DFT results

CdZn3Se4 (I-42m) by r2SCAN meta-GGA → elastic stiffness constant C$_{44}$ 35.58 GPa, VRH Poisson's ratio 0.318, longitudinal sound speed in the polycrystalline material 4.220 km s⁻¹, shear sound speed (polycrystalline) 2.180 km s⁻¹, θ$_{D}$ from elastic constants 251.9 K
Ni3Te2Se4 (C2/m), (110) surface, 7.2 Å film by r2SCAN+rVV10 (remark: doubtful: it includes the strain energy of another functional's geometry) → surface energy γ 0.91 J/m2
TbH$_{2}$O$_{2}$Cl (P2$_{1}$/m, #11) by r2SCAN meta-GGA (remark: not the ground state) → E$_{form}$ -2.28 eV per atom
plutonium(0 1 0) surface (Fddd, #70), 6.9 Å thick film by HSE06 hybrid DFT → calculated VBM–CBM gap 0.00 eV [experimental value: bulk Pu (γ, orthorhombic, Fddd): band gap = 0 eV (metallic, no gap)]
Ni$_{6}$SiS$_{2}$ (I4mm, #107) by r2SCAN meta-GGA → cell length a 3.483 Å, cell parameter along the c axis 17.71 Å, calculated density 6.870 g/cm^3, mean nearest-neighbour distance 2.261 Å, separation of the closest pair of atoms 2.118 Å
RhMnTe(1 1 0) surface (F-43m, #216), 8.6 Å thick film by r2SCAN meta-GGA → average DOS within approximately ±0.2 eV of the Fermi level 0.460 states/eV per atom, spin polarization near the Fermi level 62.02 %, largest on-site spin moment 4.115 μ_B
Hf2TiSiC4 (P3m1) by GGA-PBEsol → lowest zone-center optical phonon frequency (negative if imaginary) 46.30 cm-1
ordered Cd$_{0.25}$Zn$_{0.75}$O(1 0 0) surface (I-42m, #121), 11.7 Å thick film by HSE06 hybrid DFT → calculated lowest direct band-gap energy E$_{dir}$ 1.514 eV [experimental value: Cd0.25Zn0.75O (alloy, P63mc): band gap = 2.46 eV (film, near-band-edge luminescence)]
D03 Fe$_{3}$Ge(1 1 0) surface, 8.0 Å thick film by PBEsol+SOC → magnetization M 1.68 μB/atom
Rh$_{6}$IrFe$_{2}$(0 0 1) surface (C2/m, #12), 6.4 Å thick film by r2SCAN+rVV10 → WF 5.02 eV
SnMnSr (P4/nmm, #129), neutral strontium vacancy, 24-atom cell, chemical potentials of the pure elements by GGA-PBEsol → formation energy 2.70 eV
CrMgRbBr$_{6}$ (P312, #149) by GGA-PBEsol → volume per atom 32.7 Å^3/atom
YTiGe (I4/mmm), (100) surface, 8.0 Å film by SevenNet-0 (machine-learned potential) → surface energy γ 1.24 J/m2
InCaBr$_{3}$(1 1 0) surface (Cmcm, #63), 8.0 Å thick film by GGA-PBEsol → surface energy γ 0.24 J/m2
Hf3TaSiC (Aem2) by BLYP → average DOS within approximately ±0.4 eV of the Fermi level 0.438 states/eV per atom
MnTeMoO$_{6}$, free-standing 2D crystal by HSE06 hybrid DFT → EA 4.37 eV
ordered Sr$_{0.5}$Ca$_{0.5}$F (R-3m, #166) by HSE06 hybrid DFT → average DOS within approximately ±0.2 eV of the Fermi level 0.162 states/eV per atom, average Fermi velocity 3.367 10⁵ m/s
CaV2O6 (C2/c), Sn substituting for V, 1 in 8 by r2SCAN meta-GGA → net spin magnetisation per cell 1 μ_B, largest on-site spin moment 0.807 μ_B
CuPS$_{3}$ (C2/m, #12) by r2SCAN meta-GGA → E$_{form}$ -0.27 eV per atom
Ag9BS6 (P1), neutral S vacancy (site 6 of 6), 32-atom cell, from the pure elements by DFT-LDA (remark: doubtful: it includes the strain energy of another functional's geometry) → formation energy 1.49 eV
chalcopyrite ZnSiSb$_{2}$(1 1 0) surface, 12.8 Å thick film by PET-OMAD-S (machine-learned potential) → surface energy γ 0.60 J/m2
La2PdAu3Ge4 (P4mm) by r2SCAN meta-GGA → average DOS within approximately ±0.4 eV of the Fermi level 0.369 states/eV per atom
Sn$_{3}$Zr$_{5}$Si (P6$_{3}$/mcm, #193), antimony substituting for tin, 1 out of 12 by DFT-LDA → average DOS within approximately ±0.4 eV of the Fermi level 0.571 states/eV per atom
AlMo$_{4}$Nb$_{2}$Ti (R-3m, #166), neutral aluminum-on-molybdenum antisite (14-fold site), supercell size: 32 atoms by MS1 → average DOS within approximately ±0.4 eV of the Fermi level 0.950 states/eV per atom
Ti$_{2}$WTa$_{3}$C$_{6}$ (P-1, #2), neutral tantalum-on-titanium antisite, 24-atom cell, chemical potentials of the pure elements by r2SCAN+SOC (remark: doubtful: it includes the strain energy of another functional's geometry) → formation energy 0.78 eV
Au$_{2}$BaP$_{4}$(1 0 0) surface (Fddd, #70), 4.9 Å thick film by mTASK → EA 2.76 eV
CuZnPt$_{7}$ (P312, #149) by HSEsol → volume per atom 14.3 Å^3/atom
ordered Zr$_{0.5}$Ti$_{0.5}$As(11-20) surface (P-3m1, #164), 5.5 Å thick film by SG4 → WF 4.00 eV
NiRu$_{2}$W (P4/mmm, #123), cobalt substituting for nickel, 1 out of 8 by r2SCAN meta-GGA → cell length a 3.810 Å, cell parameter along the c axis 3.660 Å, average distance from the impurity site to the 12 nearest atoms 2.652 Å, change in average atomic volume -0.083 %
Pt$_{2}$Mo$_{3}$Nb$_{3}$ (R32, #155) by GGA-PBEsol → calculated VBM–CBM gap 0.00 eV
SnGe$_{2}$ (Pmm2, #25), neutral germanium vacancy (site 4 of 8), supercell size: 24 atoms by HSE06 hybrid DFT → average DOS within approximately ±0.4 eV of the Fermi level 0.197 states/eV per atom
Rh$_{4}$Ir$_{5}$(0 0 1) surface (I4/mmm, #139), 3.8 Å thick film by r2SCAN+SOC → average DOS within approximately ±0.2 eV of the Fermi level 1.736 states/eV per atom